Computed values

## zinc-blende InSb(110), t_film = 13.7 Å
HSE results
valence band maximum below the vacuum level: 4.9 eV
measured: ionisation energy 4.84 eV (single crystal, (110) face, 1x1 surface)

## NaLiNb2O6 (space group R3)
GGA-PBE results
V/N: 12 Å3/atom

## ZnMnPCl (space group R3m)
MACE-MPA-0+D3(BJ) (machine-learned potential) results
remark: not the ground state
V/N: 22 Å3/atom

## Na2SiO3 (space group Cmc2_1), neutral O monovacancy (4-fold site), cell size N_atoms = 36
HSE06@PBE results
calculated largest gap near E_F: 4.628 eV
calculated energy gap between occupied and unoccupied states: 4.628 eV

## R8 Ge(11-20), hydrogen-terminated film, 7.4 Å thick
GGA-PBEsol results
EA: 3.5 eV

## CdAu2NaGe2(100) (space group Imm2), t_film = 6.4 Å
GGA-PBEsol results
work function: 4.0 eV

## Cu2Zn3Ca (space group Cmmm)
GGA-PBEsol results
mean density of states in a window of roughly ±0.4 eV centred on E_F: 0.396 states/eV per atom

## ordered Hg0.5Zn0.5Se(11-20) (space group R3m), t_film = 8.3 Å
r²SCAN results
nearest-neighbor distance averaged over all atoms: 2.468 Å
film thickness (nucleus to nucleus): 7.087 Å
smallest interatomic separation: 2.402 Å

## hexagonal WC(11-20) (space group P-6m2), t_film = 4.4 Å
PET-MAD-S 1.6 (machine-learned potential) results
γ_surf: 4.1 J/m²
measured: WC (P-6m2): mean surface energy 2.8 J/m²

## Ta3Ge2Si4(001) (space group C2), t_film = 6.7 Å
GGA-PBE results
nearest-neighbor distance averaged over all atoms: 2.606 Å
film thickness (nucleus to nucleus): 4.855 Å
smallest interatomic separation: 2.539 Å

## PbSb2O6-type CaSb2O6 (space group P-31m), N substituting for O, 4.17% N
r²SCAN results
lattice parameter a: 5.269 Å
lattice parameter c: 5.036 Å
mean dopant-site bond length (CN = 2): 2.067 Å
relative change in volume per atom: 0.561 %

## Ge2RhVTe6 (space group R3), sheet, 2 layers
LDA results
work function: 5.0 eV

## HfTa2C3 (space group I4/mmm), Mo substituting for Hf, 1 in 5
SevenNet-0 (machine-learned potential) results
substitutional energy: 2.3 eV

## Al2MgS2Se2 (space group I4_1md), neutral Se self-interstitial, cell size N_atoms = 28
HSE06@PBE results
calculated largest gap near E_F: 1.847 eV
calculated energy gap between occupied and unoccupied states: 1.847 eV

## Pt2Sn3 (space group P63/mmc), (0001) surface, 6.5 Å film
r²SCAN results
remark: doubtful
mean density of states in a window of roughly ±0.2 eV centred on E_F: 0.429 states/eV per atom

## WRu2N3 (space group P3m1), neutral Ru monovacancy (site 1 of 4), cell size N_atoms = 48
GGA-PBEsol results
average nearest-neighbor outward relaxation at the defect site: -0.206 Å
maximum host-atom displacement Δr_max: 0.268 Å

## Cu6NiPt (space group P4/mmm), Au substituting for Pt, 1-in-4 replacement
GGA-PBEsol results
remark: doubtful: the average over energy may be far from the value at the Fermi level itself, and can even change the other way
mean density of states in a window of roughly ±0.4 eV centred on E_F: 0.553 states/eV per atom

## Ti3CN2(010) (space group Immm), t_film = 8.5 Å
optB88-vdW results
work function: 3.5 eV

## SnSi2Ge3 (space group P3m1), (11-20) surface, 4.0 Å film, hydrogen-capped
LDA results
valence band maximum below the vacuum level: 5.1 eV

## RbC8 (space group P6/mmm)
LDA results
remark: doubtful
mean density of states in a window of roughly ±0.2 eV centred on E_F: 0.234 states/eV per atom

## MgCaSi(010) (space group Pnma), t_film = 8.8 Å
GGA-PBEsol results
calculated band-gap energy: 0.3 eV
measured: bulk MgCaSi (Pnma): band gap 0.26 eV (photoemission)

## LiNaO (space group P6_3/mmc), neutral Na monovacancy, cell size N_atoms = 24
GGA-PBE results
net spin magnetic moment per cell: 1 μ_B
largest local spin magnetic moment μ_spin: 0.184 μ_B

## In3Sb3Se4S2Te3, sheet
PBE+D3 results
remark: doubtful: it includes the strain energy of another functional's geometry
alloy formation energy referenced to the corresponding InSbSe2Te and InSbS2Te sheets: 2.006 meV/atom

## CoPtOSe (space group R3m)
SevenNet-l3i5 (machine-learned potential) results
V/N: 14 Å3/atom

## Sc2GaBN4 (space group Aem2)
MACE-MPA-0 (machine-learned potential) results
formation energy: -1.1 eV per atom

## RhRu(11-20) (space group R-3m), t_film = 8.1 Å
PW91 results
mean density of states in a window of roughly ±0.2 eV centred on E_F: 1.529 states/eV per atom

## ordered Mg0.75Zn0.25O (space group Pm-3m), In substituting for Mg, 1-in-12 replacement
r2SCAN+D3(BJ) results
remark: doubtful
net spin magnetic moment per cell: 0.366 μ_B
largest local spin magnetic moment μ_spin: 0.032 μ_B

## WO2, P substituting for O in a sheet, 4.17% P
HSE results
remark: doubtful
work function: 7.3 eV

## ZrBr (space group R-3m), sheet, 1 layer
r²SCAN results
remark: doubtful
mean density of states in a window of roughly ±0.2 eV centred on E_F: 0.168 states/eV per atom

## Heusler VNi2Sn (space group Fm-3m)
AM05 results
mean density of states in a window of roughly ±0.4 eV centred on E_F: 1.222 states/eV per atom
spin polarization near the Fermi level: 28.17 %
largest local spin magnetic moment μ_spin: 0.617 μ_B

## InAlPO5 (space group P1)
r²SCAN results
V/N: 12 Å3/atom

## AgCo(10-10) (space group P6_3/mmc), t_film = 6.9 Å
GGA-PBEsol results
mean density of states in a window of roughly ±0.2 eV centred on E_F: 0.887 states/eV per atom
spin polarization near the Fermi level: -64.12 %
largest local spin magnetic moment μ_spin: 1.759 μ_B